With r2SCAN+rVV10, we obtain for Mo$_2$ZrSe$_2$Te$_4$ in No. 156 a volume of 26.3 Å³ per atom. With rVV10, we obtain for C$_6$H$_6$S$_6$ in No. 14 (at a pressure of 3 GPa) (remark: doubtful) a hole mass (harmonic mean over directions) of 3.506 m_e. Calculations on Ce2HfO6 in P-3m1 (-1% uniaxial strain along [0001]) with GGA-PBEsol yield a hole mass (harmonic mean over directions) of 1.801 m_e, an energy relative to the unstrained cell of 0.768 meV/atom and a uniaxial stress, positive in tension of -1.840 GPa. With optB86b-vdW, we obtain for Sn$_2$Pu in No. 65 a density of states within about 0.4 eV of the Fermi level of 2.253 states/eV per atom and a largest spin moment on one atom of 5.255 μB. With r2SCAN+rVV10, we obtain for Al$_2$CoFe in No. 139 a density of states within about 0.4 eV of the Fermi level of 0.882 states/eV per atom and an energy relative to the P4/mmm order with 33% unlike pairs of -0.188 meV/atom. With r²SCAN, we obtain for PdPtCo$_2$Si$_2$ in No. 115 a density of states within about 0.2 eV of the Fermi level of 0.506 states/eV per atom. Calculations on MnMg$_7$O$_8$ in No. 123 (uniaxial [110] strain of -0.5%) with GGA-PBEsol yield a reflectance at 589 nm of 9.358 %, a refractive index at 589 nm of 1.881, an extinction coefficient at 589 nm of 0.002, a refractive index at 193 nm of 2.005 and an extinction coefficient at 193 nm of 0.490. With optPBE-vdW, we obtain for RuRh3Al4 in P4/mmm a formation energy of -1.01 eV per atom. With PBEsol+DMFT, we obtain for ZnIrCrTi in No. 216 a largest lasting moment of a d shell in the paramagnet of 3.108 μB and a largest instantaneous moment of a d shell of 3.408 μB. With r²SCAN, we obtain for AgMgRbTe$_2$ in No. 119 a mean electron effective mass of 0.19 electron masses. Calculations on CuAgCdGeSe2Te2 in P1 (+2% uniaxial strain along [010]) with r²SCAN (remark: doubtful: the gap is so narrow that the bands may be crossed or inverted) yield a theoretical band gap of 0.08 eV. Calculations on N-Nb2O5 in C2/m with r²SCAN yield a volume of 14.1 Å³ per atom. When Nb2O5 (C2/c) is measured, the volume is 11.91 Å³/atom (diffraction).